| Crystal | Space group | System | lab value | Method | Remark | Result |
|---|---|---|---|---|---|---|
| wurtzite BeS | P63mc | at 8 GPa | - | HSE06 | - | theoretical smallest direct gap 6.300 eV |
| lanthanum lutetium vanadium oxide (LaLuV2O8) | I-4m2 | +1% biaxial strain in the (001) plane | - | r2SCAN+rVV10 | - | theoretical smallest direct gap 3.382 eV |
| Cd4SSe2Te | P-4m2 | at 4 GPa | - | B1WC | - | theoretical smallest direct gap 1.411 eV |
| rubidium silver iodide (Rb3AgI4) | Cmmm | on the lattice of Rb3InI4 | - | TASK | - | theoretical smallest direct gap 4.622 eV |
| sodium palladium carbide (Na2PdC2) | P-3m1 | -2.4% uniaxial strain along [0001] | unstrained Na2PdC2 (P-3m1): smallest direct gap 2.09 eV (powder, diffuse reflectance) | PBEsol | - | theoretical smallest direct gap 0.645 eV |
| zirconium titanium nickel silicide (ZrTi2Ni3Si3) | P3m1 | +3% biaxial strain in the (0001) plane | - | GW (G0W0 from r2SCAN) | - | theoretical smallest direct gap 1.471 eV |
| SnGeSeTe | P4mm | - | - | WC | - | theoretical smallest direct gap 0.213 eV |
| silver thallium gallium oxide (Ag2TlGaO4) | P-3m1 | - | - | HSE06 | doubtful | theoretical smallest direct gap 1.456 eV |
| Al3GaPAsSb2 | Amm2 | - | - | HISS | - | theoretical smallest direct gap 1.317 eV |
| Al5As2Bi3 | R3m | - | - | MN15 | - | theoretical smallest direct gap 1.529 eV |
| SrCaSSe | R3m | - | - | GLLB-SC | - | theoretical smallest direct gap 5.043 eV |
| ZnCd2Al3Bi3Se3 | Cm | - | - | HSE12 | - | theoretical smallest direct gap 0.555 eV |
| Ca2IN | P63/mmc | - | - | HSE06 | - | theoretical smallest direct gap 3.463 eV |
| Ga3S3Sb | Cm | - | - | HSE06 | - | theoretical smallest direct gap 0.865 eV |
| BGa2InP4 | R3m | - | - | GW (G0W0 from r2SCAN) | - | theoretical smallest direct gap 0.920 eV |
| Al3AsPSb | P3m1 | +2.4% biaxial strain in the (11-20) plane, other dimensions held | - | PBEsol | - | theoretical smallest direct gap 0.316 eV |
| Mo2Se2Te4W | P-6m2 | -3% biaxial strain in the (0001) plane | - | r2SCAN+rVV10 | - | theoretical smallest direct gap 1.008 eV |
| Cs4AuHCl2 | P2/m | - | - | PBEsol | - | theoretical smallest direct gap 2.352 eV |
| AgO3P | C2/m | - | - | evGW0@r2SCAN | - | theoretical smallest direct gap 2.441 eV |
| Mg3ZnO4 | Pmmm | - | - | r2SCANh | - | theoretical smallest direct gap 5.257 eV |
| barium titanium sulfide (BaTiS3) | R-3c | - | BaTiS3 (quasi-1D hexagonal, P63cm): band gap 0.28 eV (optical absorption) | HSE06 | - | theoretical smallest direct gap 0.711 eV |
| lithium zinc scandium oxide (LiZn2ScO4) | I-42m | on the lattice of LiZn2AlO4 | - | DD-RSH-CAM | - | theoretical smallest direct gap 6.588 eV |
| mercury telluride (HgTe) | P3221 | +2.4% shear strain between [11-20] and [0001] | unstrained HgTe (F-43m): band gap 0.0 eV (300 K) | HSE06 | - | theoretical smallest direct gap 1.443 eV; energy relative to the unstrained cell 0.878 meV/atom; shear stress 0.317 GPa |
| half-Heusler AsCoTi | F-43m | at 4 GPa | - | LDA | - | theoretical smallest direct gap 2.201 eV |
| ZnIn4As4Se | R3m | - | - | GW (G0W0 from r2SCAN) | - | theoretical smallest direct gap 0.608 eV |
| LaMgNO | Pmc21 | - | - | HSE06 | - | theoretical smallest direct gap 2.189 eV |
| AsCoO4 | C2/m | - | - | evGW0@PBEsol | - | theoretical smallest direct gap 2.916 eV |
| magnesium cadmium sulfide (Mg2Cd3S5) | R-3m | -1% biaxial strain in the (10-10) plane | - | SCAN0 | - | theoretical smallest direct gap 3.408 eV |
| HfSSe | Pnma | - | - | DD-RSH-CAM | - | theoretical smallest direct gap 1.548 eV |
| MgCu2SnTe4 | I-42m | - | - | TPSSh | - | theoretical smallest direct gap 0.744 eV |
| lithium strontium lead antimonide (Li2SrPbSb2) | P-3m1 | - | - | HSE06 | - | theoretical smallest direct gap 1.259 eV; median energy of the optical transitions 2.456 eV |
| scandium yttrium nitride (Sc2YN3) | P-3m1 | - | - | HSE06 | - | theoretical smallest direct gap 1.794 eV |